First-principles data

TaNi4 (R-3m) | LDA | calculated bandgap energy 0.00 eV
AuSi₄Sb₂ (C2/m), biaxially strained by -2% in the (001) plane | HSE | calculated bandgap energy 0.00 eV
β-germanium nitride | DD-r2SCANH | calculated bandgap energy 4.39 eV
AgScTeS (I2₁2₁2₁) | HSE03 | calculated bandgap energy 1.66 eV
MnFe₄Pt₂Ni (P2/m), P2/m site ordering | r²SCAN | calculated bandgap energy 0.00 eV
MgGa₂Te₄ (I422), pressurized to 6 GPa | LDA | calculated bandgap energy 0.00 eV
ErCoC (P42/mmc), +0.8% uniaxial strain along [100] | GGA-PBEsol | calculated bandgap energy 0.00 eV
Co₄PdSi₅ (P4/m) | HISS | calculated bandgap energy 0.00 eV
In₃Al₂GaN₅As (Cm) | GGA-PBEsol | calculated bandgap energy 0.00 eV
Zr₃GeO₈ (I4̄2m), ε_[001] = -1.6%, uniaxial | r²SCAN | calculated bandgap energy 4.52 eV
Sc₄C₂SbAs (P6̄m2), +1% biaxial strain in (112̄0), no Poisson relaxation | r²SCAN | calculated bandgap energy 0.00 eV
C₂N₂S₂Se (Pnma) | HSE06+D3(BJ) | calculated bandgap energy 3.31 eV
Ga₄Al₃N₃As₄ (Imm2), biaxially strained by +1% in the (010) plane | LDA | calculated bandgap energy 0.00 eV
HgMg3S2Te2 (R3m) | HSE | calculated bandgap energy 1.03 eV
K4CdCl6 (R-3c) | OFR2 | calculated bandgap energy 4.15 eV
Rh₃Zn₂In (P4/mmm) | HSE | calculated bandgap energy 0.00 eV
bismuth disulfide (C2/m), pressurized to 4 GPa | r²SCAN | calculated bandgap energy 1.26 eV [experiment: BiS2 (monoclinic high-pressure phase, C2/m): band gap 1.1 eV (powder, UV-Vis-NIR spectroscopy)]
SnGe3C2 (P3m1) | HSE | calculated bandgap energy 0.00 eV
Cr₃Hf₄ (I4/mmm) | r²SCAN | calculated bandgap energy 0.00 eV
BeCaO₂ (I4̄2d), biaxially strained by +1.5% in the (001) plane | vdW-DF3-opt1 | calculated bandgap energy 4.64 eV
BaMgF4 (Cmcm), +3% uniaxial strain along [010], other dimensions held | HSE | calculated bandgap energy 8.95 eV [experiment: unstrained BaMgF4 (Cmc21): optical gap 9.5 eV (absorption onset from transmission and excitation spectra)]
ScCr₂Ge₂ (I4/mmm), biaxially strained by -1.5% in the (001) plane | HSE | calculated bandgap energy 0.00 eV
ordered Mg₀.₂Zn₀.₈S₀.₆Se₀.₄ (Imm2) | HSE | calculated bandgap energy 2.96 eV
CoNi₂Ag₃Sn₆ (Pm), at the lattice parameters of CoNi₂Ag₃Al₆ | HSE | calculated bandgap energy 0.00 eV
hafnium trisulfide (P2₁/m), ε_[100] = -1.5%, uniaxial | SCAN0 | calculated bandgap energy 2.85 eV [experiment: unstrained HfS3 (ZrSe3 type, P21/m): optical gap 2.8 eV (optical absorption)]
Na₂Ba₂UO₂S₄ (P1̄), ε_[001] = +2.4%, uniaxial | DD-r2SCANH | calculated bandgap energy 3.28 eV
Cd₂In₃MnS₈ (R3̄m) | MGGAC | calculated bandgap energy 0.00 eV
Ta₄VMn₅ (P4/mmm), +2% biaxial strain in (001), no Poisson relaxation | HSE | calculated bandgap energy 0.00 eV
Cu₂ZnSiO₄ (C2/m) | HSE | calculated bandgap energy 2.65 eV
W3MoS8 (P-6m2) | HSE06+D3(BJ) | calculated bandgap energy 1.42 eV [experiment: Mo0.25W0.75S2 (alloy, P63/mmc): optical gap 1.9 eV (1 layer, reflectance contrast at room temperature)]
K2NiF4-type calcium orthogermanate (I4/mmm), +1.5% biaxial strain in (001), no Poisson relaxation | HSE | calculated bandgap energy 4.79 eV
AlAsSSe₃ (P1) | QSGW | calculated bandgap energy 2.87 eV